Calculated properties

| crystal | space group | case | theory | remark | result | expt. |
|---|---|---|---|---|---|---|
| germanium monosulfide | #63 | - | r²SCAN+D4 | - | volume 24.2 Å³/atom | GeS (Pnma): volume = 20.54 Å³/atom (diffraction) |
| magnesium indium sulfide | #91 | - | HSE06 | - | calculated least direct gap 2.24 eV | - |
| SbS | #60 | - | r²SCAN+D4 | - | bulk modulus 21 GPa | - |
| strontium tantalum oxynitride | #123 | - | r²SCAN+rVV10 | - | density 8.00 g/cm³; energy above competing phases 66 meV/atom; cohesive energy 6.83 eV/atom | - |
| CdIn4As4S | #160 | Al in an interstitial position (Al_i) | the study of a defect (r²SCAN+rVV10, against HSE06's band edges) | - | defect's formation energy in mid-gap, under the growth that favours it 1.69 eV; interstitial's formation energy in mid-gap, from its element 0.79 eV | - |
| zinc sulfate | #216 | (110) surface plane | r²SCAN+rVV10 | - | ionization potential 8.30 eV | - |
| rubidium metavanadate | #57 | - | r²SCAN+U | - | shear modulus 14 GPa; Young's modulus 35 GPa | - |
| MgCdSeS | P3m1 | - | HSE06 | - | calculated least direct gap 2.39 eV; density 3.98 g/cm³; energy above competing phases 49 meV/atom | - |
| TiVI6 | #162 | (2-1-11) surface plane | r2SCAN | - | surface energy 0.13 J/m2 | - |
| Ruddlesden-Popper Sr2FeO4 | - | - | r²SCAN+U | - | formation energy -2.52 eV/atom | - |
| CoNi7Si8 | #2 | F in an interstitial position (F_i) | r2SCAN | with the framework broken | binding energy of one added F atom -0.32 eV | - |
| TaRh | #51 | - | r²SCAN, from the Fermi surface | - | mean plasma frequency 5.18 eV | - |
| D03 LaMg3 | - | - | r2SCAN | - | volume 26.4 Å³/atom | volume = 26.29 Å³/atom (diffraction) |
| HfAl2Ge | I-4m2 | (101) surface | r²SCAN+rVV10 | - | surface energy 1.47 J/m2 | - |
| TbPt2Be2 | #129 | - | r2SCAN | - | density 12.44 g/cm³; energy above competing phases -8 meV/atom; states at Fermi level 0.38 per eV per atom | - |
| Mg8Al | #139 | (110) surface plane | r²SCAN+rVV10 | - | work function 3.81 eV | - |
| Lu3ScS6 | #146 | Ca replacing Lu (Ca_Lu) | r²SCAN, against HSE06's band edges | - | defect's donor level, below the conduction-band bottom 2.83 eV; defect's acceptor level, above the valence-band top 0.37 eV; defect's deepest level, from the nearer band edge 0.37 eV | - |
| NaAsTeO6 | #163 | - | r2SCAN | - | bulk modulus 74 GPa | - |
| Hf8Zr7TaO32 | #1 | - | r2SCAN | - | bulk modulus 221 GPa | - |
| strontium hexafluorophosphate | #115 | (001) surface plane | r²SCAN+rVV10 | - | surface energy 0.08 J/m2 | - |
| LaAg(IO3)4 | #9 | - | HSE06 | - | calculated least direct gap 3.99 eV; calculated band gap with spin-orbit coupling 3.86 eV | - |
| Ba16Zr7MoO32 | #123 | - | r²SCAN0 | - | calculated band gap 2.97 eV | - |
| D022 HfAl3 | I4/mmm | (112) surface | r2SCAN | on (112), O next to Hf, H to Al and Hf | barrier to splitting adsorbed H2O in r2SCAN 0.55 eV; energy of H2O's fragments side by side in r2SCAN -1.73 eV; transition-state energy for splitting H2O in r2SCAN -0.307 eV | - |
| V2Mo2C3 | #12 | Ag as a dilute alloying solute | r2SCAN | - | heat of solution of Ag on Mo's site 2.88 eV; heat of solution of Ag on Mo's site at saturation 2.88 eV; change of volume by one atom of Ag on Mo's site 3.2 Å³ | - |